First-principles data

Q: What does HSE06@PBE give for BaCaZr2O6 in Amm2?
A: The calculated band gap is 5.3 eV.

Task: estimate the HSE06+D3 result for C₄H₆N₄O₃S₂ in P1̄.
Answer: calculated band gap 4.5 eV

Task: estimate the BEEF-vdW result for Fe₅Pt₄Ni in P4/mmm (uniaxial strain ε = +0.75% along [001]).
Answer: calculated band gap 0.0 eV

Experiment gives CaO (Fm-3m) at ambient pressure a band gap of 7.0 eV.
Task: estimate the AM05 result for CsCl-type CaO (under an applied pressure of 6 GPa).
Answer: calculated band gap 2.7 eV